Computed values

- LaAgOS (P3m1): SevenNet-l3i5+D3(BJ) (machine-learned potential) volume 22 Å³ per atom [experiment: LaAgOS (P4/nmm): volume 18.74 Å³/atom (diffraction)]
- WSeTe (Pnnm): PET-OMAD-S (machine-learned potential) (remark: doubtful: it includes the strain energy of another functional's geometry) energy of formation -0.3 eV per atom
- AuAl (Cmmm): DFT-LDA density of states within about 0.2 eV of the Fermi level 0.219 states/eV per atom, mean Fermi velocity 12.72 10⁵ m/s
- AlN, sheet: DFT (PBEsol) electron affinity 2.5 eV
- InTaS2Se2 (Pm), -0.5% biaxial strain in the (100) plane: DFT-LDA energy relative to the unstrained cell -0.007 meV/atom, mean in-plane stress, positive in tension 0.167 GPa
- HfGeSi4N8 (Pm), +2.25% uniaxial strain along [010]: DFT (PBEsol) lattice constant a 7.813 Å, lattice constant b 3.080 Å, lattice constant c 7.845 Å, density 4.737 g/cm³, mean distance to the nearest neighbour 1.765 Å, shortest distance from Hf to its first shell of neighbours 1.957 Å
- MnNiTi2O6 (R3), +1.12% shear strain between [11-20] and [0001]: PBEsol+U net moment 0.3 μB per atom
- Ni5CuAl6 (Cmmm), +1.2% shear strain between [001] and [100]: r2SCAN meta-GGA computed band gap 0.0 eV
- 8H-SiC (P63mc), +1.6% uniaxial strain along [1-100], other dimensions held: DFT (PBE) mean distance to the nearest neighbour 1.902 Å, shortest distance from C to its first shell of neighbours 1.901 Å, longest distance from C to its first shell of neighbours 1.916 Å
- 1T-HfSe₂ (P3̄m1), -1% equibiaxial strain in (0001): PET-MAD-S 1.6+D3(BJ) (machine-learned potential) volume 25 Å³ per atom
- CuScI₃Br (Cm): optB88-vdW (remark: doubtful) mean electron mass 1.04 electron masses
- InTe (Pm-3m): r2SCAN meta-GGA bulk modulus 42 GPa [experiment: bulk modulus 90.2 GPa (8-coordinate, high-pressure phase)]
- CoNi₃Ge₂Si₂ (Pm), [001], [010] shear strain component = +2.25%: DFT (PBEsol) computed band gap 0.0 eV
- zinc-blende InP (F-43m): GFN1-xTB (tight binding) (remark: without LO-TO splitting) top optical phonon 333 cm⁻¹ [experiment: highest zone-centre phonon 305 cm⁻¹ (zinc blende, single crystal, 300 K, Raman scattering)]
- WSTe (P6̄m2), +1.2% equibiaxial strain in (0001): PET-MAD-S 1.6+D3(BJ) (machine-learned potential) volume 22 Å³ per atom
- PtH₄ (I4₁md), +2% equibiaxial strain in (001): DFT (PBEsol) volume 8 Å³ per atom
- GeSi₃O₈ (Cmmm), +3% equibiaxial strain in (010): PET-MAD-S 1.6 (machine-learned potential) lowest optical phonon at the zone centre (negative if imaginary) 234.4 cm⁻¹
- TiSSe (P3m1): optB88-vdW energy of formation -1.4 eV per atom
- MoCl3, sheet: DFT (PBE) (remark: not the ground state) electron affinity 4.8 eV
- AgTlI₂ (I4/mcm), -0.5% equibiaxial strain in (001): DFT (PBEsol) energy relative to the unstrained cell 0.182 meV/atom, mean in-plane stress, positive in tension -0.178 GPa
- HfSnS₄, two-dimensional structure: HSE06 hybrid DFT computed band gap 1.2 eV
- CuZr (Pm3̄m), +1.5% equibiaxial strain in (111): LDA (VWN) density of states within about 0.2 eV of the Fermi level 1.421 states/eV per atom, mean Fermi velocity 2.882 10⁵ m/s, largest spin moment on one atom 0.000 μB
- trigonal BaSi2 (P-3m1): DFT (PBE) lowest optical phonon at the zone centre (negative if imaginary) 136.1 cm⁻¹
- Cs2Pb2Cl3I3 (Pmm2): PET-OMAD-S+D3(BJ) (machine-learned potential) lowest optical phonon at the zone centre (negative if imaginary) -28.35 cm⁻¹
- Sr₂TiNbO₆ (P4/mmm), [001] axis strained uniaxially by +1.6%: DFT (PBEsol) density of states within about 0.2 eV of the Fermi level 0.192 states/eV per atom, energy relative to the unstrained cell 3.065 meV/atom, uniaxial stress, positive in tension 4.809 GPa
- wurtzite InSb (P63mc): PET-OMat-S (machine-learned potential) volume 37 Å³ per atom [experiment: InSb (F-43m): volume 33.85 Å³/atom (diffraction)]
- Zr₂As₃PS₁₂ (Pm), [001], [010] shear strain component = +1.5%: r2SCAN+D3(BJ) (remark: without LO-TO splitting) top optical phonon 631 cm⁻¹
- WReS₂Se₂ (P3m1): DFT (PBEsol) density of states at the Fermi level 0.521 states/eV per atom
- TaZrN₂ (P6̄m2): DFT (PBE) volume 12 Å³ per atom
- orthorhombic SiS₂ (Ibam): r2SCAN meta-GGA computed band gap 3.0 eV
- GaAlPSb (Pmm2): DFT (PBE) energy of formation -0.3 eV per atom
- MgZnO₂ (P3m1), P = 16 GPa: PW91 volume 11 Å³ per atom